Simulation summary

At the PBEsol level, hafnium titanate in P2/c shows a mean distance from Ti to its 6 nearest neighbours of 1.966 Å.

According to r2SCAN, a neutral aluminum antisite on the gallium site (Al_Ga) in Nb-Al-Ga compound Nb6AlGa in Pm-3 (supercell of 32 atoms) has a density of states within about 0.4 eV of the Fermi level of 1.179 states/eV per atom.

At the PBE level, a (100) slab of gallium aluminum arsenide Ga2Al3As5 in Imm2 (d_slab = 8.1 Å) (remark: doubtful: the k-points may have missed a band edge, or a crossing of bands) shows an electron affinity of 4.0 eV.

According to PBE, a (100) slab of Li-Ag compound Li2Ag5 in C2/m (d_slab = 9.6 Å) has a density of states within about 0.2 eV of the Fermi level of 0.304 states/eV per atom.

According to PW91, the (100) surface of Ga2NP in Pmn21 (3.5 Å film) has an electron affinity of 2.8 eV.

At the PBEsol level, a neutral vacant magnesium site (Vac_Mg) (site 1 of 2) in magnesium zinc oxide MgZn2O3 in Cm (supercell of 36 atoms) shows a theoretical widest gap near the Fermi level of 1.538 eV and a theoretical gap between filled and empty levels of 0.000 eV. As measured, MgZn2O3 (alloy, P63mc) has a band gap of 3.99 eV (film, optical transmission).

According to PBEsol, ThCr2Si2-type BaRh2As2 in I4/mmm has a density of states within about 0.2 eV of the Fermi level of 0.645 states/eV per atom.

According to r²SCAN+D3(BJ), a neutral vacant potassium site (Vac_K) (site 1 of 3) in K6Si2O7 in P21/c (supercell of 30 atoms) has a net spin moment of the cell of 1 μB and a largest spin moment on one atom of 0.093 μB.